Simulation summary

RhSbSe (P2_13, cubic) was studied in DFT-HSE06, where its calculated max. energy gap near EF equals 1.186 eV and its calculated HOMO-LUMO energy gap ΔEHL equals 1.186 eV.

When TaYO4 (P2/c) is measured, the band gap is 5.1 eV (powder, absorption edge and luminescence excitation). Within DD-RSH-CAM, M'-type TaYO4 is found to have a calculated max. energy gap near EF of 7.053 eV and a calculated HOMO-LUMO energy gap ΔEHL of 7.053 eV.

In experiments on undoped CuYO2 (phase not stated), the optical gap is 3.5 eV. Within HISS, copper-site indium (In_Cu) in hexagonal delafossite CuYO2 (substitution level 1/8) is found to have a calculated max. energy gap near EF of 2.134 eV and a calculated HOMO-LUMO energy gap ΔEHL of 2.134 eV.

Nitrogen-site carbon (C_N) (site 2 of 2) in arsenopyrite-type IrN2 (substitution level 1/24) was studied in DFT-HSE06, where its calculated max. energy gap near EF equals 0.643 eV and its calculated HOMO-LUMO energy gap ΔEHL equals 0.000 eV.

In the lab, GaS (3-layer polytype, R-3m) shows a band gap of 2.55 eV (film, room-temperature photoluminescence). GaS (R-3m, rhombohedral) was studied in PBE0, where its calculated max. energy gap near EF equals 3.106 eV and its calculated HOMO-LUMO energy gap ΔEHL equals 3.106 eV.

Magnesium-site niobium (Nb_Mg) in Al2MgO4 (Cmcm, orthorhombic) (substitution level 1/10) was studied in CAM-B3LYP (remark: doubtful), where its calculated max. energy gap near EF equals 4.976 eV.

Within DFT-HSE06, TiSnBa2O6 (Fm-3m, cubic) is found to have a calculated max. energy gap near EF of 4.445 eV and a calculated HOMO-LUMO energy gap ΔEHL of 4.445 eV.

Experimentally, MoBi2O6 (Pca21) has an optical gap of 2.72 eV (direct transition assumed, diffuse reflectance Tauc plot). Within rev-vdW-DF2+U, MoBi2O6 (P4_2/mnm, tetragonal) is found to have a calculated max. energy gap near EF of 1.183 eV and a calculated HOMO-LUMO energy gap ΔEHL of 1.183 eV.

Oxygen-site bromine (Br_O) (4-fold site) in fergusonite NbLuO4 (substitution level 1/16) was studied in SCAN+rVV10, where its calculated max. energy gap near EF equals 2.991 eV and its calculated HOMO-LUMO energy gap ΔEHL equals 0.633 eV.

Within DFT-HSE06, Ga2PBi (I-42d) is found to have a calculated max. energy gap near EF of 0.444 eV and a calculated HOMO-LUMO energy gap ΔEHL of 0.444 eV.

N substituting for P (site 3 of 3) in Ga8P3As5 (Cm) (1 in 6) was studied in HISS, where its calculated max. energy gap near EF equals 0.992 eV and its calculated HOMO-LUMO energy gap ΔEHL equals 0.992 eV.

Within DFT-HSE06, fluorine-site oxygen (O_F) (site 3 of 3) in Sn2BaF5I (Pmma, orthorhombic) (substitution level 1/20) is found to have a calculated max. energy gap near EF of 3.006 eV and a calculated HOMO-LUMO energy gap ΔEHL of 0.000 eV.